| compound | space group | case | functional | volume [Å³/atom] | experimental value |
|---|---|---|---|---|---|
| Rb<sub>3</sub>NiCl<sub>5</sub> | P6<sub>3</sub>/mcm | - | r²SCAN+U | 27.7 | - |
| Zr6Ti7B16 | Immm | - | r2SCAN | 11.2 | - |
| CaCu<sub>2</sub>O<sub>3</sub> | Pmmn | - | r2SCAN | 12.2 | - |
| Sr<sub>5</sub>Ni<sub>2</sub>O<sub>4</sub>Cl<sub>6</sub> | I4/mmm | - | r2SCAN | 21.4 | - |
| LiCuMnS<sub>2</sub> | I2<sub>1</sub>2<sub>1</sub>2<sub>1</sub> | - | r2SCAN | 17.6 | - |
| TiFe<sub>6</sub>Co<sub>3</sub> | Pmmm | - | PBE | 11.8 | - |
| Mg<sub>2</sub>Co<sub>3</sub>Si | R-3m | - | r2SCAN | 13.2 | - |
| NaCrVF<sub>6</sub> | P4<sub>2</sub>nm | - | PBE | 12.7 | - |
| Mn<sub>2</sub>FeReO<sub>6</sub> | P1 | - | r²SCAN+U | 11.2 | - |
| B2 CoAl | Pm-3m | - | r2SCAN | 11.4 | - |
| Pr<sub>2</sub>O<sub>3</sub> | R-3c | - | r2SCAN | 17.2 | Pr2O3 (P321): volume = 15.40 Å³/atom (diffraction) |
| Hf<sub>3</sub>Si | Pm-3m | - | PBE | 19.5 | - |
| TlAgTe | Pnma | - | r²SCAN+rVV10 | 27.7 | volume = 27.44 Å³/atom (diffraction) |
| CoAsS<sub>6</sub> | P6<sub>3</sub> | - | PBE | 23.3 | - |
| ScAl<sub>2</sub>BC | P6<sub>3</sub>/mmc | - | r2SCAN | 13.5 | - |
| Sr3Al2Ge2 | Immm | - | PBE | 28.6 | - |
| MgZrNi<sub>4</sub> | F-43m | - | r2SCAN | 13.1 | - |
| LiMn6Ge6 | P6/mmm | - | PBE | 14.2 | - |
| Cu<sub>4</sub>AsTe<sub>3</sub> | Cmm2 | - | r2SCAN | 22.5 | - |
| LaAcTe<sub>2</sub> | R-3m | - | r²SCAN+rVV10 | 35.5 | - |
| Sb<sub>2</sub>O<sub>3</sub> | P2<sub>1</sub>/c | - | r2SCAN | 18.9 | Sb2O3 (Fd-3m): volume = 17.10 Å³/atom (diffraction) |
| AcAsSe | P2<sub>1</sub>/m | - | r²SCAN+rVV10 | 28.2 | - |
| NbOsSb | F-43m | - | r²SCAN+rVV10 | 19.7 | - |
| TaTe<sub>2</sub>Br<sub>6</sub> | P-1 | - | r²SCAN+D4 | 33.7 | volume = 32.77 Å³/atom (diffraction) |
| IrSeBr | R-3 | no spin | r²SCAN+rVV10 | 21.8 | - |
| ScPdGe | P-62m | - | PBE | 17.4 | - |
| Cs<sub>4</sub>Mn<sub>3</sub>V<sub>4</sub>O<sub>15</sub> | R3 | - | r²SCAN+U | 19.7 | - |
| Ta<sub>3</sub>Ni<sub>5</sub>Se | P4/nmm | - | r²SCAN+rVV10 | 14.0 | - |
| ZrMnP | Pnma | - | r2SCAN | 14.8 | - |
| Pt<sub>3</sub>Hg<sub>2</sub>Zn | P4/mmm | no spin | r2SCAN | 16.4 | - |
| Mn2OF2 | P-1 | - | r²SCAN+U | 13.1 | - |
| BaBe<sub>4</sub>PdN<sub>4</sub> | P4/mcc | - | r²SCAN+rVV10 | 13.9 | - |